Calculated properties

HSE06@PBE run on GeO8Si2Sn (space group P1), +1.6% uniaxial strain along [001] finished: calculated VBM–CBM gap = 4.75 eV
PBEsol run on Hf2Ge (space group I4/mcm), +2% biaxial strain in the (001) plane finished: calculated VBM–CBM gap = 0.00 eV [observed: unstrained Hf2Ge (I4/mcm): band gap 0 eV (metallic, no gap)]
PBE run on Bi-IV (space group Cmce) finished: average volume per atom = 32.6 Å³ per atom [observed: Bi (R-3m): volume 35.38 Å³/atom (diffraction)]
MACE-MPA-0 (machine-learned potential) run on Al2RuTiW (space group I4mm) finished: softest optical mode frequency at q = 0 (negative if unstable) = 113.9 1/cm
PBE run on ordered In0.75Ga0.25N (space group P6_3mc) finished: unit-cell parameter a = 6.978 Å, unit-cell parameter c = 5.656 Å, volumetric mass density = 6.547 g/cm³, nearest-neighbor distance averaged over all atoms = 2.049 Å
GW (G₀W₀@LDA) run on tetragonal perovskite BaO3Ti, +1% uniaxial strain along [001], other dimensions held finished: calculated VBM–CBM gap = 3.42 eV [observed: unstrained BaO3Ti (P4mm): band gap 3.4 eV (bulk)]
PET-OMat-S (machine-learned potential) run on Pb2Pd2ScTa (space group R3m) finished: compression modulus = 107 GPa
PBE run on YAl2 (space group Fd-3m) finished: softest optical mode frequency at q = 0 (negative if unstable) = 156.1 1/cm
PBE+D3(BJ) run on SrC2N2Se2 (space group C2/c), -1.2% uniaxial strain along [001] (remark: doubtful) finished: electron effective mass = 1.68 m_e
LDA run on CrMnTi2 (space group Fm-3m) finished: compression modulus = 198 GPa
PBE+D3(BJ) run on MgO3Zn2 (space group P3m1), +1.5% biaxial strain in the (0001) plane, other dimensions held finished: strain energy per atom = 4.866 meV/atom, avg. in-plane stress (+ = tension) = 4.411 GPa
r2SCAN run on S2SnZn (space group P-6m2) finished: calculated VBM–CBM gap = 0.61 eV